DFT results

L12 Ni3Fe [Pm-3m], +2.4% biaxial strain in the (001) plane by HSE06 -> density of states N(E) averaged over approximately EF ± 0.2 eV 0.167 states/eV per atom, spin polarisation near the Fermi level 19.40 %, maximum site-projected spin moment 3.574 μ_B, E_strained − E_unstrained 8.568 meV/atom, direction-averaged in-plane stress σip (positive for tension) 4.771 GPa [measured: unstrained Fe0.25Ni0.75 (Pm-3m): ordered moment = 3.1 μB (single crystal, for Fe, 300 K, atomically ordered, neutron scattering)]
BaReF₆ [#148] by r2SCAN -> magnetization M 0.4 Bohr magnetons per atom
Tc2As3P5 [P1] by PET-OMat-S (machine-learned potential) (remark: without LO-TO splitting) -> highest optical phonon frequency at Γ 434 cm^-1
CdBi₂PbO₆ [#146] by SevenNet-l3i5 (machine-learned potential) -> C44 26.20 GPa, Poisson's ratio (Voigt–Reuss–Hill average) 0.367, polycrystalline longitudinal elastic wave velocity vl 3.625 km s⁻¹, polycrystalline shear wave velocity 1.660 km s⁻¹, Debye temperature from elastic constants 221.7 K
GeSi₆C [#160], [11̄00] axis strained by +2.4%, remaining dimensions unchanged by PBEsol (remark: without LO-TO splitting) -> highest optical phonon frequency at Γ 726 cm^-1
CrMo₂Pd₆Zn₃ [#65] by PBEsol+SOC (remark: not the ground state) -> magnetization M 0.3 Bohr magnetons per atom
Sr₂In [#139] by AM05 -> density of states N(E) averaged over approximately EF ± 0.2 eV 0.810 states/eV per atom, average band velocity magnitude at EF 4.701 10⁵ m/s
MoFe₃Si₂ [#123] by r2SCAN -> frequency of the lowest Γ-point optical mode (negative values denote imaginary frequencies) 148.1 cm^-1
orthorhombic SiS₂ [#72], under uniaxial strain of -3% in the [100] direction by PBEsol+D3(BJ) (remark: doubtful: it relaxed to a cell whose proportions differ from the given one's by over 8%) -> mean atomic volume 22 Å^3/atom [measured: unstrained SiS2 (Ibam): volume = 24.96 Å³/atom (diffraction)]
SrCaAuSb [F-43m] by PET-OMAD-S (machine-learned potential) -> mean atomic volume 27 Å^3/atom
RuCuGa [#129] by PBEsol -> mean atomic volume 13 Å^3/atom
SrGaN [P4/nmm] by PBEsol -> frequency of the lowest Γ-point optical mode (negative values denote imaginary frequencies) 64.77 cm^-1, e-ph resistivity at room temperature (I ∥ ab) 21.68 μΩ cm, phonon resistivity ρph parallel to c at room temperature 78.14 μΩ cm, electron-phonon coupling constant λ 0.336, electron mean free path at room temperature 10.60 nm